Co2 Mo1 Si2 V1 [P-4m2] was studied in DFT-PBE, where its mean atomic volume equals 13.7 Å3/atom.
α-GaPO4 [P3121] (at 4 GPa) was studied in DFT-PBE, where its mean atomic volume equals 12.3 Å3/atom. When GaPO4 (P3121) at ambient pressure is measured, the volume is 12.60 Å³/atom (173 K, diffraction).
Within AM05, fluorite-type nickel disilicide (-1.5% biaxial strain in the (001) plane) is found to have a mean atomic volume of 12.8 Å3/atom. Measurements on unstrained NiSi2 (Fm-3m) find a volume of 13.17 Å³/atom (diffraction).
Cu1 I6 Na2 Sb1 [P4/m] was studied in DFT-PBE, where its mean atomic volume equals 37.7 Å3/atom.
B4 Ir6 La1 Lu1 [P6/mmm] (-3% uniaxial strain along [0001]) was studied in PET-OMat-S (machine-learned potential), where its mean atomic volume equals 13.6 Å3/atom.
Cu1 Ni1 [Pmmn] (+1.5% biaxial strain in the (001) plane) was studied in MEAM (force field), where its mean atomic volume equals 11.6 Å3/atom.
Within r2SCAN+rVV10+SOC, Ta2NbN3 [Amm2] is found to have a mean atomic volume of 10.7 Å3/atom.
Within DFT-PBEsol, Ge1 O8 Si3 [Immm] (+0.75% biaxial strain in the (001) plane) is found to have a mean atomic volume of 8.4 Å3/atom.